DFT results

According to rev-vdW-DF2, PdTe2 (P-3m1) has a ΔH_f of -0.34 eV/atom. As measured, it has a formation enthalpy of -0.2617 eV/atom (298.15 K, solution calorimetry).
According to r²SCAN, Hf11Ge2N10 (P-3m1) has a net magnetic moment μ of 0.00 μB/atom.
At the r²SCAN level, Na3La(O2)3 (P1) shows a density of 4.00 g/cm3, a formation energy ΔE_cp relative to the most competing phases of 48 meV per atom and a cohesive energy of 4.05 eV/atom.
At the r2SCAN+rVV10 level, SnGe2As3 (C2/m) shows a net magnetic moment μ of 0.00 μB/atom.
At the r²SCAN level, Mg26SiTe27 (R3m) shows a density of 3.75 g/cm3, a formation energy ΔE_cp relative to the most competing phases of 36 meV per atom and a cohesive energy of 3.04 eV/atom.
At the a fit to the RPA's screening (on r2SCAN's bands) level, Cd5Hg5Te2S8 (P21) shows an inverse screening length of 1.18 Å⁻¹.
At the r²SCAN level, Al3F11 (C2/c) shows a ΔH_f of -3.33 eV/atom.
According to an optimally tuned hybrid (PBE-based, with a spin-orbit correction), Cs2MnAl(CN)6 (Fm-3m) has a computed direct–fundamental bandgap difference (optimally tuned hybrid functional) of 0.27 eV.
According to HSE, PtLaSb (F-43m) has a computed direct gap E_g^dir of 0.78 eV and a computed E_gap with SO coupling of 0.57 eV.
According to r2SCAN+rVV10, Sc3K3Te2Se4 (P-3m1) has a net magnetic moment μ of 0.00 μB/atom.
According to r²SCAN, Zr2Si2AsTe (P4mm) has a density of 6.23 g/cm3, a cohesive energy of 5.15 eV/atom and a DOS at the Fermi level of 0.286 per eV per atom.
According to r²SCAN, LaLi3Sb2 (P-3m1) (elements: metals) has a lowest antisite pair formation energy of 2.10 eV.
At the r²SCAN level, a (12-1)-oriented surface of Al2Ga2CuLi3Ge8N16 (Pm) shows a surface energy of 1.92 J m⁻².
At the r²SCAN level, NiScB3 (P-6m2) shows a net magnetic moment μ of 0.00 μB/atom.
According to derived from a search for surface states (r2SCAN), InTlS2 (R-3m) has a semilocal E_g(surface)/E_g(bulk) of 100 %.
At the GGA-PBEsol level, WTaHf3Si3N (P-31m) shows a net magnetic moment μ of 0.00 μB/atom.
At the r2SCAN+rVV10 level, GaCo2Ta2Sb (P-4m2) shows a ΔH_f of -0.33 eV/atom.
According to r²SCAN, ZrSiP (P4/nmm) has a volume of 17.2 Å3/atom.
At the r²SCAN level, WB (Pnma) shows a ΔH_f of -0.34 eV/atom. As measured, WB (tetragonal, I41/amd) has a formation enthalpy of -66.1 kJ/mol (298 K).
According to DD-r2SCANH with spin-orbit coupling, LiBaMgSiN3 (C2/m) has a DD-r²SCANH E_g(min. direct) − E_g(fundamental) of 0.14 eV.
According to r²SCAN, Na (P42/mnm) has a volume of 38.0 Å3/atom. When Na (Im-3m) is measured, the volume is 37.71 Å³/atom (5 K, diffraction).
At the r2SCAN+U level, Mn2ScTaO6 (R3) shows a ΔH_f of -2.95 eV/atom.
At the GGA-PBEsol level, Rh6RuMg4P6 (Im-3m) shows a shear elastic modulus of 94 GPa and a Young's modulus of 240 GPa.
At the r²SCAN level, Ti8GeSi7 (P-1) shows a volume of 14.9 Å3/atom.
At the r2SCAN+rVV10 level, SiSe (C2/m) shows a net magnetic moment μ of 0.00 μB/atom.
At the r2SCAN+D4 level, VMoO6H (P-1) shows a ΔH_f of -2.05 eV/atom.
According to r2SCAN+rVV10, In2BeS4 (Pc) has a density of 3.96 g/cm3, a formation energy ΔE_cp relative to the most competing phases of 41 meV per atom and a cohesive energy of 3.93 eV/atom.
According to r²SCAN, Pd10NiBi5Te7 (P3m1) has a density of 9.88 g/cm3, a formation energy ΔE_cp relative to the most competing phases of 26 meV per atom, a cohesive energy of 3.49 eV/atom and a DOS at the Fermi level of 0.48 per eV per atom.
At the r²SCAN level, a (0001)-oriented surface of Co4SiSb2 (P63/mmc) shows a surface energy of 1.13 J m⁻².
At the r²SCAN level, Pt3CaO4 (Pm-3n) shows a density of 11.71 g/cm3, a formation energy ΔE_cp relative to the most competing phases of 27 meV per atom, a cohesive energy of 5.05 eV/atom and a DOS at the Fermi level of 0.13 per eV per atom.
According to r²SCAN, ZrYAs2 (P63/mmc) has a ΔH_f of -1.54 eV/atom.
At the r²SCAN level, ScNb3C4 (Cmmm) shows a volume of 11.4 Å3/atom.